Simulation summary

At the r2SCAN level, trirutile-type LiMoNbO<sub>6</sub> shows a volume of 11.2 Å³ per atom. According to r²SCAN+rVV10, Li<sub>3</sub>NbO<sub>4</sub> (lithium orthoniobate) [P-1] has a volume of 10.6 Å³ per atom. In the lab, Li3NbO4 (C2/m) shows a volume of 9.48 Å³/atom (300 K, diffraction). According to r2SCAN, AgC<sub>2</sub>O<sub>2</sub> [C2/m] has a volume of 13.3 Å³ per atom. At the r2SCAN level, KFe2AsSe [Amm2] shows a volume of 21.6 Å³ per atom. According to vdW-DF3-opt2, NaCl-type tin(II) telluride has a volume of 32.1 Å³ per atom. As measured, SnTe (Fm-3m) has a volume of 31.45 Å³/atom (diffraction). At the r2SCAN level, ZrGa<sub>5</sub> intermetallic [Cmmm] shows a volume of 17.3 Å³ per atom. According to HSE06, Tl<sub>2</sub>ZnF<sub>4</sub> (thallium zinc fluoride) [I4/mmm] has a volume of 17.6 Å³ per atom. According to r2SCAN, CeIKO<sub>6</sub> [P312] has a volume of 17.6 Å³ per atom. According to r²SCAN+rVV10, CsNaTiO<sub>3</sub> (cesium sodium titanium oxide) [Cmcm] has a volume of 15.5 Å³ per atom. At the r²SCAN+rVV10 level, As<sub>2</sub>OSr<sub>4</sub> [I4/mmm] (spin polarization neglected) shows a volume of 27.1 Å³ per atom. According to r2SCAN, CaThAu2Sb2 [P-6m2] has a volume of 26.9 Å³ per atom. According to r2SCAN, AuSb (gold antimonide) [Fm-3m] has a volume of 23.2 Å³ per atom.